Calculated properties

According to PET-OMat-S (machine-learned potential), SrNdV2O5 [P4/mmm] has an incompressibility of 135 GPa. At the r²SCAN level, Ca3TaO4 [Pm-3m] shows an incompressibility of 152 GPa. At the r²SCAN level, MgW2 [Fd-3m] shows an incompressibility of 173 GPa. At the Stillinger-Weber (force field) level, Hg4ZnSe5 [R3m] shows an incompressibility of 55 GPa. At the PET-OMat-S (machine-learned potential) level, CoTi [Pm-3m] shows an incompressibility of 146 GPa. Experiment gives CoTi (Pm-3m) a bulk modulus of 154 GPa. According to PBE+D3(BJ), BiSbSe3 [R3m] has an incompressibility of 41 GPa. At the SevenNet-l3i5 (machine-learned potential) level, MgCdZnO3 [Cm] shows an incompressibility of 112 GPa. According to MACE-MPA-0 (machine-learned potential), rhombohedral CsGeBr3 has an incompressibility of 9 GPa.